Calculated properties

* LaCoO3 (lanthanum cobalt oxide) [Imma, orthorhombic], in the LaAlO3 lattice: HSE06 (remark: doubtful) theoretical smallest direct gap 2.601 eV [observed: unstrained LaCoO3 (rhombohedral distorted perovskite, R-3c): band gap 0.6 eV]
* Na3WO3F3 [R3, rhombohedral]: PBEsol theoretical smallest direct gap 4.736 eV
* zircon-type LuPO4 [I41/amd], -3% uniaxial strain along [001]: sX-LDA theoretical smallest direct gap 7.941 eV [observed: unstrained LuPO4 (I41/amd): optical gap 8.6 eV (host exciton creation energy)]
* Na3AgCl3Br [Pm-3m, cubic]: vdW-DF-cx theoretical smallest direct gap 3.306 eV
* LiLa2CuO2S2 [P-4m2], -0.8% biaxial strain in the (100) plane: GW (G₀W₀@HSE06) theoretical smallest direct gap 3.504 eV
* PtSn3S7Se [R3m, rhombohedral]: HSE06 theoretical smallest direct gap 1.649 eV
* MgZnSe2 [R3m, rhombohedral]: GW (G₀W₀@PBE) theoretical smallest direct gap 2.882 eV
* Rb2TlI3 [Immm, orthorhombic], (001) plane strained biaxially by +0.75%: GW (G₀W₀@HSE06) theoretical smallest direct gap 5.550 eV
* Ga2AlInAs3Sb [Cm], -1% biaxial strain in the (100) plane: evGW0@r2SCAN theoretical smallest direct gap 1.198 eV
* Hf2GeN4 [I-42d, tetragonal], +1.2% strain applied along the [001] axis: HSE06 theoretical smallest direct gap 2.771 eV, energy relative to the unstrained cell 1.464 meV/atom, uniaxial stress, positive in tension 3.032 GPa
* CaPdF6 [Fm-3m, cubic]: LC-ωPBE theoretical smallest direct gap 10.20 eV
* CuPt-ordered InAlP2 [R3m]: HSE06 theoretical smallest direct gap 2.424 eV [observed: Al0.5In0.5P (alloy, F-43m): smallest direct gap 2.69 eV (film, 5 K)]
* MgCd2Zn3Se6 [Cm, monoclinic]: r2SCAN+D3(BJ)-ATM theoretical smallest direct gap 1.582 eV
* Li2TiN2 [P-3m1, trigonal], +2.4% strain applied along the [1-100] axis: LDA+U theoretical smallest direct gap 1.718 eV
* cuprite (copper(I) oxide), (111) plane strained biaxially by +3%: WC theoretical smallest direct gap 0.463 eV [observed: unstrained Cu2O (cuprite, Pn-3m): band gap 2.17 eV]
* Ba4ZnCdAs4 [Cm, monoclinic]: PBEsol0 theoretical smallest direct gap 1.560 eV
* Ba2LaTaO6 [P21/c]: TASK theoretical smallest direct gap 4.996 eV
* In3AsS3 [Cm]: HSE06 theoretical smallest direct gap 1.265 eV
* Sc2CuAgSn2S6 [Cm, monoclinic], under uniaxial strain of +2% in the [100] direction, other dimensions fixed: CAM-B3LYP theoretical smallest direct gap 4.845 eV
* YInGa2N4 [I-4, tetragonal], (001) plane strained biaxially by -2.4%: DD-RSH-CAM theoretical smallest direct gap 3.036 eV
* ZnO [F-43m], +1.12% shear strain between [001] and [110]: r²SCAN theoretical smallest direct gap 1.106 eV [observed: unstrained ZnO (zinc blende, F-43m): band gap 3.27 eV]
* YBiO2I2 [P4mm]: DD-r2SCANH theoretical smallest direct gap 3.667 eV
* AcBr2I [Cmcm, orthorhombic], +1% strain applied along the [010] axis: WC theoretical smallest direct gap 2.894 eV
* I2Br [C2, monoclinic], +2% strain applied along the [010] axis: r2SCAN+rVV10 theoretical smallest direct gap 1.711 eV
* MgHgSeTe [P3m1, trigonal]: r²SCAN theoretical smallest direct gap 0.166 eV
* RbHg2InSe4 [I222]: vdW-DF3-opt2 theoretical smallest direct gap 1.254 eV
* MgSO4 (magnesium sulphate) [Cmcm, orthorhombic]: DSH theoretical smallest direct gap 10.56 eV
* SrZrF6 (strontium hexafluorozirconate) [P312, trigonal]: HSE06 theoretical smallest direct gap 9.476 eV
* Cu2SiSe3 [Imm2, orthorhombic]: HSE06 (remark: doubtful) theoretical smallest direct gap 0.564 eV
* InScGaY2N5 [Cm, monoclinic]: r2SCAN+D3(BJ) theoretical smallest direct gap 2.363 eV
* HfTiO4 (hafnium titanate) [P2/c, monoclinic], in the HfZrO4 lattice: HSE06 theoretical smallest direct gap 4.206 eV
* CaCu2SiS4 [I-42m]: PBEsol theoretical smallest direct gap 1.940 eV